Simulation summary

At the GGA-PBEsol level, Hf2Nb3N5 in R-3m shows a lowest optical-branch frequency at the BZ center (negative for an imaginary mode) of 87.86 1/cm. At the r²SCAN level, CsPdCrF6 in Imma shows a magnetic moment per atom of 0.11 μ_B/atom. At the GGA-PBE level, GeSi2N4 in Pm (-0.8% biaxial strain in the (100) plane) shows a distance from Ge to its farthest first-shell neighbor of 1.869 angstrom and an out-of-plane strain ε⊥ for the (100) orientation of 0.614 %. At the LDA (VWN) level, YHg in Pm-3m (biaxially strained by +2% in the (001) plane, cell otherwise fixed) shows a D(E) averaged from about 0.2 eV below to about 0.2 eV above EF of 1.183 states/eV per atom and an avg. Fermi velocity vF of 3.173 10⁵ m/s. According to PET-OMat-S (machine-learned potential), RuRhAl in I4mm has a ΔEf of -0.40 eV atom⁻¹. At the rVV10 level, 1T-WTe2 shows a mass per unit volume of 9.074 g/cm^3, a mean distance to the closest neighbouring atom of 2.780 angstrom, a cell parameter a of 3.591 angstrom, a unit-cell edge length c of 7.194 angstrom and a closest interatomic contact involving tungsten of 2.780 angstrom. In the lab, WTe2 (Pmn21) shows a density of 9.4 g/cm³. At the WC level, SrAu5 in P6/mmm (+1.5% axial strain in the [0001] direction) shows a D(E) averaged from about 0.2 eV below to about 0.2 eV above EF of 0.319 states/eV per atom. According to TPSS, ordered TiS0.5Se1.5 in P3m1 has a calculated band gap of 0.00 eV. At the PBE+D3(BJ) level, V2SSe2 in P-3m1 (at p = 2 GPa) (remark: doubtful) shows a unit-cell edge length c of 9.775 angstrom and a relative volume variation of -10.24 %. At the GGA-PBEsol level, CoNiSi2 in Pmm2 (-0.5% axial strain in the [001] direction) shows an average volume per atom of 11.1 Å³ per atom. According to PBE0, ordered ScGa0.5Al0.5O3 in Cm has a calculated Eg (direct) of 6.058 eV. At the PBE+D3(BJ) level, AgCuAs2Se2 in Pmn21 (on the lattice of AgCuAs2S2) shows a D(E) averaged from about 0.4 eV below to about 0.4 eV above EF of 0.145 states/eV per atom. According to vdW-DF-cx, Zn2Cd3Sn3O8 in P4mm (at p = 3 GPa) has an average volume per atom of 13.8 Å³ per atom. According to r²SCAN, InTe in Fm-3m (remark: without LO-TO splitting) has a highest-frequency Γ mode without LO–TO splitting of 81 1/cm. At the GGA-PBEsol level, InSbPAs in Pmm2 shows a distance from P to its farthest first-shell neighbor of 2.986 angstrom. According to SevenNet-0 (machine-learned potential), BiNbO4 in Cmmm has a ΔEf of -1.98 eV atom⁻¹. According to MACE-MPA-0 (machine-learned potential), InSn in P6_3/mmc (biaxially strained by +1% in the (11-20) plane) (remark: without LO-TO splitting) has a highest-frequency Γ mode without LO–TO splitting of 117 1/cm. According to PBE+D3(BJ), W3NbS8 in P-6m2 (biaxially strained by +3% in the (0001) plane) has an average volume per atom of 18.6 Å³ per atom. At the PET-MAD-S 1.6 (machine-learned potential) level, ordered W0.5Mo0.5 in Cmmm shows a Debye temperature derived from elastic moduli of 364.0 K. At the SevenNet-l3i5 (machine-learned potential) level, PbSi4C5 in I-4 (remark: without LO-TO splitting) shows a highest-frequency Γ mode without LO–TO splitting of 735 1/cm. According to r²SCAN, KMnVF6 in Imma has a magnetic moment per atom of 0.00 μ_B/atom. At the GGA-PBEsol level, NaBi in P4/mmm shows a D(E) averaged from about 0.2 eV below to about 0.2 eV above EF of 0.353 states/eV per atom, an avg. Fermi velocity vF of 11.15 10⁵ m/s, a direction-averaged ωp of 7.271 eV, an unscreened plasma energy in the basal plane of 8.607 eV, a Drude plasma frequency for light polarized along c of 3.235 eV and a ρ0λ averaged over transport directions of 12.64 10⁻¹⁶ Ω m². At the PET-OMat-S (machine-learned potential) level, ordered Hg0.5Zn0.5S0.875Se0.125 in P3m1 (-1.5% axial strain in the [0001] direction) shows a lowest optical-branch frequency at the BZ center (negative for an imaginary mode) of 19.36 1/cm. According to GGA-PBE, ordered Mg0.75Cd0.25Te in P-43m has a calculated Eg (direct) of 1.769 eV. Measurements on Mg0.75Cd0.25Te (alloy, F-43m) find a band gap of 2.8 eV (film). According to PBE+D3(BJ), MgGeN2 in P3m1 has a lowest optical-branch frequency at the BZ center (negative for an imaginary mode) of 154.9 1/cm. At the GGA-PBEsol level, ordered Cd0.5Zn0.5S in P3m1 (biaxially strained by -1% in the (11-20) plane) shows an average volume per atom of 21.7 Å³ per atom. According to rVV10, GeSiP2 in P3m1 (at 2 GPa) has an effective mass of electrons of 0.34 m0. According to PET-OMat-S (machine-learned potential), Ga in Cmce (-2% uniaxial strain along [010]) has a ΔE vs. the undeformed cell of 1.931 meV/atom and a σ_uniaxial (tensile > 0) of -1.479 GPa. According to r²SCAN, Cd6HgSeTe6 in Cm has a ΔEf of -0.53 eV atom⁻¹. According to GGA-PBE, TaGa in P4/mmm has a D(E) averaged from about 0.2 eV below to about 0.2 eV above EF of 0.429 states/eV per atom and an avg. Fermi velocity vF of 6.153 10⁵ m/s. At the GGA-PBE level, RbYCr2O6 in P4/mmm (-3.6% axial strain in the [100] direction) shows a unit-cell edge length c of 7.510 angstrom, a mass per unit volume of 5.583 g/cm^3, a mean distance to the closest neighbouring atom of 2.045 angstrom, a shortest O nearest-neighbour distance of 1.864 angstrom, a distance from O to its farthest first-shell neighbor of 1.996 angstrom and an average lateral strain of 1.238 %. At the GGA-PBE level, TaVSe5 in I4mm (at p = 6 GPa) shows a D(E) averaged from about 0.2 eV below to about 0.2 eV above EF of 0.578 states/eV per atom and a maximum local spin moment of 0.000 μB.